DFT results

Task: estimate the PBE result for Co2Fe2Ni7Pt (Pmm2).
Answer: net moment 1.12 μB per atom

Task: estimate the PBE result for Ga4Mn (Im-3m) (-3% uniaxial strain along [111]).
Answer: net moment 0.00 μB per atom

Q: What does MS2 give for Ga2MnRu (P4/mmm)?
A: The net moment is 0.69 μB per atom.

Q: What does LDA give for NiPt (R-3m)?
A: The net moment is 0.48 μB per atom.
As measured, Ni0.5Pt0.5 (alloy, Fm-3m) has a saturation moment per atom of 0.22 μB (average moment per atom).

Q: What does PBEsol give for half-Heusler BiCePt?
A: The net moment is 0.32 μB per atom.

Q: What does LAK give for fcc Fe (Fm-3m) (remark: not the ground state)?
A: The net moment is 2.89 μB per atom.
Measurements on Fe (fcc, Fm-3m) find a saturation moment per atom of 2.5 μB (film, metastable fcc, epitaxial, high-spin, lattice constant 3.65 A).

Q: What does PBEsol give for tetragonal O7Ru2Sr3 (-4.5% uniaxial strain along [110]) (remark: doubtful)?
A: The net moment is 0.12 μB per atom.

Q: What does PBE give for Li2NiO4Zr (C2/m)?
A: The net moment is 0.25 μB per atom.

Task: estimate the r²SCAN result for Co2Fe3Ni (P4/mmm) (+3.6% shear strain between [100] and [001]).
Answer: net moment 2.23 μB per atom

Q: What does r²SCAN give for VWSe2Te2 (P3m1)?
A: The net moment is 0.16 μB per atom.

Q: What does PBE give for BaO9Ru3Sr2 (Cmmm) (-4.5% biaxial strain in the (100) plane, other dimensions held) (remark: doubtful)?
A: The net moment is 0.25 μB per atom.

Q: What does B3LYP give for thortveitite-type Mn2O7V2?
A: The net moment is 0.91 μB per atom.